formula; symmetry; case; theory; remark; result; measured
monoclinic B2S3; P21/c; -; AM05; it relaxed far from the starting structure; "lattice parameter along the a axis 8.832 angstrom; b-axis length 10.851 angstrom; unit-cell edge length c 24.680 angstrom; β 59.69 °"; -
Na3WO4Cl; P4/nmm, #129; -; r²SCANh; -; calculated energy gap 6.16 eV; -
CaIrO3 (calcium iridate); Cmcm, #63; -; vdW-DF3-opt2; -; "lattice parameter along the a axis 3.183 angstrom; b-axis length 9.730 angstrom; unit-cell edge length c 7.285 angstrom"; a = 3.136, b = 9.883, c = 7.299 Å (293 K, diffraction, on the paper's own axes)
Ni3Sn4; C2/m; -; revPBE+D3; D3 may have made this false; "elastic tensor component C33 185 GPa; elastic tensor component C44 71.7 GPa; elastic tensor component C66 52.3 GPa"; -
zinc-blende aluminium phosphide; F-43m, #216; on the r2SCAN structure; DD-RSH-CAM; -; calculated min. direct gap 4.33 eV; smallest direct gap = 3.62 eV (experimental value from Madelung's handbook)
La4FeSb2Se10; Pbcm, #57; -; DFT (r2SCAN); -; calculated energy gap 0.40 eV; -
Ba6SbB3S12; P21/c; -; HSEsol; -; enthalpy of formation -1.58 eV per atom; -
PbB4O7; Pmn21; -; BLYP; -; atomic volume 9.1 Å^3/atom; volume = 8.58 Å³/atom (293 K, diffraction)
YbB6 (ytterbium hexaboride); Pm-3m, #221; on the r2SCAN structure; HISS; -; calculated energy gap 0.00 eV; band gap = 0.3 eV (approximate, between B 2p valence and Yb 5d conduction states)
Tl2O (thallous oxide); R-3m, #166; -; hybrid DFT (HSE06); -; enthalpy of formation -0.48 eV per atom; formation enthalpy = -41.9 kcal/mol (298 K)
Cu12Sb4S13 tetrahedrite; -; -; revPBE+D3; -; lattice parameter along the a axis 10.119 angstrom; a = 10.327 Å (tetrahedrite, 298 K, X-ray diffraction)
tetragonal calcium tungsten oxide; -; -; optB88-vdW; -; atomic volume 13.1 Å^3/atom; volume = 13.03 Å³/atom (diffraction)